hexagonal cadmium tin sulfide (CdSnS2) (No. 186)
functional: LDA
lowest optical phonon frequency at Γ (imaginary shown as negative): 22.92 cm⁻¹

monoclinic In2Ga2AsP2Sb (No. 3), (100) biaxial strain, ε = +1%
functional: HISS
cell volume per atom: 25 Å³ per atom

monoclinic rubidium magnesium zinc selenide (Rb2MgZn2Se4) (No. 12)
functional: GGA-PBEsol
remark: doubtful
hole eff. mass (directional harmonic avg.): 0.547 mₑ

trigonal Sn3Se4Te2 (No. 164)
functional: optB86b-vdW
density of states within about 0.2 eV of the Fermi energy: 0.236 states/eV per atom

tetragonal AlBAs2 (No. 115), (001) biaxial strain, ε = +0.75%
functional: PET-MAD-S 1.6 (machine-learned potential)
strain energy per atom: 1.151 meV/atom
mean in-plane stress (negative in compression): 1.340 GPa

orthorhombic Ti-V-Co-Sn compound TiV2Co6Sn3 (No. 71), under an applied pressure of 4 GPa
functional: r²SCAN
cell volume per atom: 13 Å³ per atom

ZrTi2SSe5 (P3m1)
functional: TM
density of states within about 0.2 eV of the Fermi energy: 0.199 states/eV per atom

trigonal LaMnSbO6 (No. 149), (10-10) biaxial strain, ε = -1%
functional: LDA
net spin moment: 0.3 μB/atom

cubic barium iron oxide (BaFeO3) (No. 221), (001) biaxial strain, ε = -0.75%
functional: r²SCAN
net spin moment: 0.8 μB/atom
experiment: unstrained BaFeO3 (cubic perovskite, Pm-3m): saturation moment per atom = 0.7 μB (powder, in a saturating field, magnetisation)

rhombohedral hafnium platinum sulfide (HfPt2S6) (No. 148)
functional: r2SCAN+D3(BJ)-ATM
m_e*: 1.07 mₑ

rhombohedral Ga4AlAs3Sb2 (No. 160), (10-10) biaxial strain, ε = -1.2%
functional: HSE
theoretical E_g (direct): 0.406 eV
strain energy per atom: 3.256 meV/atom
mean in-plane stress (negative in compression): -1.729 GPa

monoclinic PbZn3TeSe2S (No. 6)
functional: MACE-MPA-0 (machine-learned potential)
bulk modulus B: 40 GPa

defect zinc-blende Si3P4
functional: vdW-DF
polycrystalline shear modulus in the Voigt-Reuss-Hill approximation: 52.63 GPa
E_VRH: 123.9 GPa
elastic stiffness coefficient c11: 115.2 GPa
elastic stiffness coefficient c12: 38.44 GPa
elastic stiffness coefficient c44: 65.02 GPa

rhombohedral Bi2Se3
functional: r2SCAN+D3(BJ)
theoretical E_gap: 0.6 eV
experiment: band gap = 0.22 eV (rhombohedral tetradymite, 10 K, luminescence)

tetragonal CuAgB2S4 (No. 82)
functional: HSE
a-axis length: 5.257 Å
lattice parameter c: 8.798 Å
density ρ: 4.389 g/cc
mean nearest-neighbor separation: 2.061 Å
min. S–1NN distance: 1.938 Å
d_max from S to its first coordination shell: 1.953 Å

monoclinic Ca2CdIBr5 (No. 8), +2.4% [010] uniaxial strain, lateral dimensions fixed
functional: r2SCANh+SOC
theoretical E_g (direct): 3.820 eV

BaSb2O6 (Pbam)
functional: PET-OMat-S+D3(BJ) (machine-learned potential)
polycrystalline shear modulus in the Voigt-Reuss-Hill approximation: 72.47 GPa
E_VRH: 182.3 GPa
Poisson's ratio (Hill): 0.258
v_L (polycrystal): 5.929 km/s
S-wave velocity of the polycrystalline material: 3.386 km/s
Debye temperature Θ_D from the average sound velocity: 465.7 K

Na8SeS3 (Pm-3m)
functional: PET-MAD-S 1.6+D3(BJ) (machine-learned potential)
lattice thermal conductivity at 300 K, averaged over x, y and z: 5.295 W m-1 K-1
lattice thermal conductivity (κ_xx + κ_yy + κ_zz)/3 at 300 K with one isotope per element: 5.336 W m-1 K-1

hexagonal PbHgSeTe (No. 187)
functional: rVV10
cell volume per atom: 39 Å³ per atom

monoclinic Pb2SiGe3 (No. 8)
functional: HSE
density of states within about 0.2 eV of the Fermi energy: 0.038 states/eV per atom

Sn2TeMoS8 (P3m1)
functional: HSE
remark: doubtful: it includes the strain energy of another functional's geometry
E_f: -0.1 eV atom⁻¹

rhombohedral Pb3Sn2S3Se2 (No. 160)
functional: LDA
cell volume per atom: 25 Å³ per atom

Mg3Y2Sc (P4/mmm)
functional: r²SCAN
density of states within about 0.2 eV of the Fermi energy: 1.121 states/eV per atom
polycrystalline shear modulus in the Voigt-Reuss-Hill approximation: 28.08 GPa
E_VRH: 70.02 GPa
elastic stiffness coefficient c11: 61.63 GPa
elastic stiffness coefficient c12: 37.27 GPa
elastic stiffness coefficient c13: 38.48 GPa

KSr2O6I (R-3)
functional: r²SCAN
a-axis length: 6.148 Å
lattice parameter c: 14.14 Å
density ρ: 4.706 g/cc
mean nearest-neighbor separation: 2.075 Å
min. K–1NN distance: 2.566 Å
d_max from K to its first coordination shell: 2.566 Å

rhombohedral lead hafnium oxide (PbHfO3) (No. 160)
functional: LDA
cell volume per atom: 14 Å³ per atom
experiment: PbHfO3 (Pbam): volume = 13.97 Å³/atom (diffraction)

trigonal barium strontium zirconium oxide (Ba2SrZr3O9) (No. 156), cell parameters taken from Ba2SrTi3O9
functional: HSE
theoretical E_g (direct): 5.160 eV

tetragonal Ir-Cu-Al compound IrCu2Al (No. 139)
functional: WC
density of states within about 0.2 eV of the Fermi energy: 0.514 states/eV per atom
mean magnitude of the group velocity on the Fermi surface: 5.188 10⁵ m/s

tetragonal Ti-Pd compound TiPd2 (No. 139), -3% strain applied along the [001] axis
functional: HSE
lowest optical phonon frequency at Γ (imaginary shown as negative): 144.4 cm⁻¹

trigonal lutetium indium gallium nitride (LuInGa2N4) (No. 156), cell parameters taken from ScInGa2N4
functional: r²SCAN
theoretical E_g (direct): 1.388 eV

rhombohedral lead magnesium sulfide (Pb3MgS4) (No. 166)
functional: r²SCAN
lowest optical phonon frequency at Γ (imaginary shown as negative): 37.74 cm⁻¹
lattice thermal conductivity at 300 K, averaged over x, y and z: 1.121 W m-1 K-1
κ_L perpendicular to c at 300 K: 1.023 W m-1 K-1
c-axis lattice thermal conductivity at 300 K: 1.316 W m-1 K-1
lattice thermal conductivity (κ_xx + κ_yy + κ_zz)/3 at 300 K with one isotope per element: 1.122 W m-1 K-1

Ta2Ru2RhCo3 (C2/m)
functional: HISS+SOC
theoretical E_gap: 0.0 eV

tetragonal indium gallium arsenide (In3GaAs4) (No. 115)
functional: PET-OMAD-S (machine-learned potential)
E_f: -0.2 eV atom⁻¹